First-principles data

compound & symmetry & method & remark & result & expt. \\
\hline
CoMnSi & Ima2 & r²SCAN & - & largest atomic moment 3.32 μB; magnetisation 1.35 T; size of the spin polarisation at Fermi level 35 %; lead of parallel spins over the best other order 125 meV per magnetic atom & CoMnSi (Pnma): ordered moment = 2.2 μB (powder, for Mn, neutron diffraction) \\
MnSb2Se4 & P-3m1 & r2SCAN+rVV10 & - & largest atomic moment 4.09 μB; magnetisation 0.00 T; lead of parallel spins over the best other order -311 meV per magnetic atom & - \\
Pu2Na3F12 & P1 & r²SCAN & the magnetic order is undecided & largest atomic moment 3.48 μB; magnetisation 0.37 T; lead of parallel spins over the best other order 0.0 meV per magnetic atom & - \\
Cu3Ca2O4Cl2 & I4/mmm & r²SCAN & the magnetic order is undecided & largest atomic moment 0.66 μB; magnetisation 0.07 T; lead of parallel spins over the best other order -61 meV per magnetic atom & - \\